DFT results

We ran rigid-ion Morse (force field) on MgSc<sub>2</sub>O<sub>4</sub> (space group I4/mmm) and found that its volume is 11.6 Å³ per atom. When CaCo2O4 (space group Fd-3m) is calculated with WC, the volume is 10.6 Å³ per atom. We ran GGA-PBE on rhombohedral elemental antimony and found that its volume is 32.5 Å³ per atom. When it is measured, the volume is 29.96 Å³/atom (4 K, diffraction). We ran GFN1-xTB (tight binding) on Al<sub>3</sub>PAs<sub>2</sub> (space group I-4m2) (+2.4% uniaxial strain along [001]) and found that its volume is 21.7 Å³ per atom.